First-principles data

Pd2GeSi2 [I4/mmm, tetragonal]
functional: MACE-MPA-0 (machine-learned potential)
remark: doubtful: it relaxed to a cell whose proportions differ from the given one's by over 8%
GH: 13.43 GPa
isotropic Young's modulus in the Voigt–Reuss–Hill (VRH) scheme: 38.78 GPa
elastic constant C11: 116.6 GPa
elastic constant C12: 106.0 GPa
elastic constant C13: 110.1 GPa
elastic constant C33: 187.5 GPa

HfZrNi6B [P4mm]
functional: SevenNet-0 (machine-learned potential)
GH: 46.37 GPa
isotropic Young's modulus in the Voigt–Reuss–Hill (VRH) scheme: 129.0 GPa
elastic constant C11: 252.2 GPa
elastic constant C12: 167.3 GPa
elastic constant C13: 174.8 GPa
elastic constant C33: 229.7 GPa

Mn2Rh2SbAs3 [Pm]
functional: MACE-MPA-0 (machine-learned potential)
GH: 47.74 GPa
isotropic Young's modulus in the Voigt–Reuss–Hill (VRH) scheme: 115.4 GPa
maximum phonon frequency at Γ (simulation cell): 243.1 1/cm

GeSi11 [P3m1, trigonal]
functional: GFN1-xTB (tight binding)
GH: 45.57 GPa
isotropic Young's modulus in the Voigt–Reuss–Hill (VRH) scheme: 115.6 GPa
elastic constant C11: 150.7 GPa
elastic constant C12: 53.07 GPa
elastic constant C13: 45.33 GPa

Li2SO3 [Cc, monoclinic]
functional: MACE-MPA-0 (machine-learned potential)
GH: 32.11 GPa
isotropic Young's modulus in the Voigt–Reuss–Hill (VRH) scheme: 80.15 GPa
Voigt-Reuss-Hill Poisson ratio ν_VRH: 0.248
longitudinal sound speed in the polycrystalline material: 6.437 km s⁻¹
transverse elastic wave velocity in the polycrystal: 3.726 km s⁻¹
Debye temperature ΘD from the average sound velocity: 549.6 K

Mo6GaAl [Pm-3, cubic]
functional: PET-OMat-S (machine-learned potential)
GH: 98.58 GPa
isotropic Young's modulus in the Voigt–Reuss–Hill (VRH) scheme: 256.4 GPa
elastic constant C11: 369.2 GPa
elastic constant C12: 136.5 GPa
elastic constant C44: 88.22 GPa

WC-type niobium nitride
functional: SevenNet-0 (machine-learned potential)
GH: 152.5 GPa
isotropic Young's modulus in the Voigt–Reuss–Hill (VRH) scheme: 394.1 GPa
elastic constant C11: 472.8 GPa
elastic constant C12: 210.8 GPa
elastic constant C13: 196.1 GPa
elastic constant C33: 742.7 GPa
measured: NbN (hexagonal epsilon-NbN, P63/mmc): shear modulus = 200.5 GPa (ceramic, 300 K, ultrasonic interferometry); NbN (hexagonal): Young's modulus = 480 GPa

TaNbW2 [C2/m, monoclinic], ordering with C2/m symmetry, 67% of pairs unlike
functional: PET-OMat-S (machine-learned potential)
GH: 67.08 GPa
isotropic Young's modulus in the Voigt–Reuss–Hill (VRH) scheme: 183.4 GPa
maximum phonon frequency at Γ (simulation cell): 234.0 1/cm
energy difference ΔE with respect to the P2/m ordered configuration: -0.305 meV/atom

HT-lithium cobalt oxide
functional: DFT (PBEsol)
GH: 92.13 GPa
isotropic Young's modulus in the Voigt–Reuss–Hill (VRH) scheme: 232.0 GPa
elastic constant C11: 369.6 GPa
elastic constant C12: 113.4 GPa
elastic constant C13: 76.02 GPa
measured: shear modulus = 80 GPa (pulse-echo ultrasound), Young's modulus = 198 GPa (pulse-echo ultrasound)

SrTaNO2 [C2/m, monoclinic]
functional: r2SCAN+SOC
GH: 110.6 GPa
isotropic Young's modulus in the Voigt–Reuss–Hill (VRH) scheme: 278.5 GPa
Voigt-Reuss-Hill Poisson ratio ν_VRH: 0.259
longitudinal sound speed in the polycrystalline material: 6.547 km s⁻¹
transverse elastic wave velocity in the polycrystal: 3.735 km s⁻¹

WMoS2Te2 [P-6m2, hexagonal]
functional: r2SCAN+rVV10
GH: 33.84 GPa
isotropic Young's modulus in the Voigt–Reuss–Hill (VRH) scheme: 82.78 GPa
elastic constant C11: 176.3 GPa
elastic constant C12: 55.49 GPa
elastic constant C13: 10.77 GPa
elastic constant C33: 47.62 GPa

ruthenium diselenide [Pnnm, orthorhombic]
functional: PBE+D3(BJ)
GH: 86.18 GPa
isotropic Young's modulus in the Voigt–Reuss–Hill (VRH) scheme: 215.4 GPa
ΔE relative to the pyrite structure: 30.77 meV/atom